1. boron nitride [Fmm2], ε_biax = -0.5% in the (010) plane: GFN1-xTB (tight binding) atomic volume 9.2 Å^3/atom; vs expt.: unstrained BN (F-43m): volume = 5.91 Å³/atom (diffraction)
2. ordered Hf0.75Ti0.25C [Pm-3m]: DFT-PBEsol K0 254 GPa
3. InAl2Sb3 [I-4m2]: B3LYP calculated minimum vertical band gap 1.861 eV
4. ferroelectric lithium tantalate [R3c]: PET-OMAD-S (machine-learned potential) c44 96.62 GPa, VRH Poisson's ratio 0.217, longitudinal wave speed cL in a polycrystal 5.749 km s⁻¹, transverse wave speed cT in a polycrystalline solid 3.457 km s⁻¹, Debye temperature ΘD from the average sound velocity 520.0 K; vs expt.: C44 = 94 GPa (single crystal, 298 K), Poisson's ratio = 0.207 (trigonal, 298 K, Hill average of single-crystal elastic constants), longitudinal speed of sound = 6.19 km/s, transverse speed of sound = 3.6 km/s, Debye temperature = 452 K (single crystal, diffraction)
5. LaCu2Si2 [I4/mmm]: DFT-PBEsol atomic volume 16.6 Å^3/atom
6. dihafnium silicide [I4/mcm]: DFT-PBEsol N(E) within ~0.2 eV of EF 0.410 states/eV per atom, polycrystalline shear modulus in the Voigt-Reuss-Hill approximation 105.7 GPa, Hill-averaged Young's modulus 257.0 GPa, c11 269.5 GPa, c12 95.57 GPa, c13 85.16 GPa
7. tetragonal silicon disulfide, ε_biax = -4.5% in the (001) plane: PET-OMat-S (machine-learned potential) atomic volume 22.3 Å^3/atom; vs expt.: unstrained SiS2 (I-42d): volume = 21.34 Å³/atom (diffraction)
8. sodium hydride [Fm-3m]: DFT-PBE (remark: without LO-TO splitting) maximum zone-center phonon frequency (no LO-TO splitting) 505 cm⁻¹; vs expt.: highest zone-centre phonon = 500.3 cm⁻¹ (powder, zone-centre TO phonon)
9. hcp Re [P63/mmc], +1.2% biaxial strain in the (0001) plane: DFT-PBEsol (remark: without LO-TO splitting) maximum zone-center phonon frequency (no LO-TO splitting) 111 cm⁻¹
10. GaBP2 [P3m1], +1% biaxial strain in the (0001) plane: DFT-PBEsol ε⊥ (normal to the (0001) plane) -0.267 %
11. fluorite calcium fluoride: DFT-PBE directional harmonic mean hole mass ⟨1/mh*⟩⁻¹ 2.041 m_e
12. hcp lanthanum [P63/mmc]: WC calculated E_gap 0.00 eV; vs expt.: La (phase not stated): band gap = 0 eV (a metal, no gap)
13. pyrite-type palladium diarsenide: DFT-PBEsol VRH Poisson's ratio 0.314, longitudinal wave speed cL in a polycrystal 5.064 km s⁻¹, transverse wave speed cT in a polycrystalline solid 2.636 km s⁻¹, Debye temperature ΘD from the average sound velocity 335.2 K
14. rock-salt NaBr [Fm-3m], at 1.5 GPa: GW (G₀W₀@PBE) calculated minimum vertical band gap 6.771 eV; vs expt.: NaBr (NaCl structure, Fm-3m) at ambient pressure: band gap = 7.5 eV (approximate value)
15. rutile germania, -3.6% biaxial strain in (001), no Poisson relaxation: SCAN ΔE vs. the undeformed cell 50.09 meV atom⁻¹, average in-plane stress (σxx + σyy)/2 (tensile > 0) -25.20 GPa
16. osmium dioxide [P42/mnm]: DFT (r2SCAN) N(E) within ~0.2 eV of EF 0.377 states/eV per atom
17. ScAuO2 [P63/mmc], keeping the ScAgO2 lattice: DFT-PBEsol directional harmonic mean hole mass ⟨1/mh*⟩⁻¹ 0.587 m_e
18. double perovskite cesium sodium yttrium chloride: DFT (r2SCAN) (remark: doubtful) directional harmonic mean hole mass ⟨1/mh*⟩⁻¹ 1.819 m_e
19. SrAlSiH [P3m1]: DFT-PBEsol polycrystalline shear modulus in the Voigt-Reuss-Hill approximation 43.50 GPa, Hill-averaged Young's modulus 103.2 GPa, c11 152.2 GPa, c12 42.24 GPa, c13 25.00 GPa, c33 59.96 GPa
20. Li4Zn4AsP3 [P-43m]: DFT-PBEsol longitudinal wave speed cL in a polycrystal 5.834 km s⁻¹, transverse wave speed cT in a polycrystalline solid 3.594 km s⁻¹, Debye temperature ΘD from the average sound velocity 472.0 K
21. cubic zirconium carbide, ε_biax = +3% in the (001) plane: DFT (r2SCAN) N(E) within ~0.2 eV of EF 0.131 states/eV per atom, orientationally averaged unscreened plasma frequency 3.212 eV, unscreened plasma energy in the basal plane 3.228 eV, c-axis Drude plasma frequency 3.182 eV, direction-averaged resistivity scaling figure of merit (ρ0λ) 33.26 10⁻¹⁶ Ω m², ab-plane ρ × λ 32.78 10⁻¹⁶ Ω m²
22. aluminum arsenide, ε_biax = +1.6% in the (111) plane: DFT (r2SCAN) CBM effective mass 0.32 m_e; vs expt.: unstrained AlAs (F-43m): electron mass = 0.35 m_e (density-of-states, approximate)
23. ordered Zn0.5Hg0.5Se [P3m1]: DFT-PBE c44 16.08 GPa, VRH Poisson's ratio 0.334, longitudinal wave speed cL in a polycrystal 3.316 km s⁻¹, transverse wave speed cT in a polycrystalline solid 1.656 km s⁻¹, Debye temperature ΘD from the average sound velocity 184.2 K
24. magnesium germanium nitride [R-3m]: DFT-PBEsol static k value 22.0